MoSeTe, 2D slab, uniaxially strained by +1.5% along a shortest lattice vector; PET-OMAD-S (machine-learned potential) (remark: without LO-TO splitting); highest optical phonon frequency at Γ: 322 cm^-1
C, sheet; WC (remark: without LO-TO splitting); highest optical phonon frequency at Γ: 1589 cm^-1
hexagonal ordered InGa$_{0.5}$Al$_{0.5}$S$_3$ [P$\bar{6}$m2, no. 187]; MACE-MPA-0 (machine-learned potential) (remark: without LO-TO splitting); highest optical phonon frequency at Γ: 404 cm^-1
cubic Li$_3$Zn [Fm$\bar{3}$m, no. 225], with the lattice vectors of Li$_3$Au; PW91 (remark: without LO-TO splitting); highest optical phonon frequency at Γ: 382 cm^-1
B2 IrAl [Pm-3m]; PET-MAD-S 1.6 (machine-learned potential) (remark: without LO-TO splitting); highest optical phonon frequency at Γ: 281 cm^-1
ScAlO3 [P63/mmc]; PBEsol (remark: without LO-TO splitting); highest optical phonon frequency at Γ: 782 cm^-1
B20 cobalt monosilicide [P2$_1$3, no. 198], +2.4% isotropic strain within the (001) plane; GFN1-xTB (tight binding) (remark: without LO-TO splitting); highest optical phonon frequency at Γ: 402 cm^-1 [measured: unstrained CoSi (B20 cubic, P213): highest zone-centre phonon 423.4 cm⁻¹ (single crystal, 40 K, inelastic neutron scattering)]
trigonal Mg$_3$S$_2$Te [P3m1, no. 156]; PET-OMAD-S (machine-learned potential) (remark: without LO-TO splitting); highest optical phonon frequency at Γ: 366 cm^-1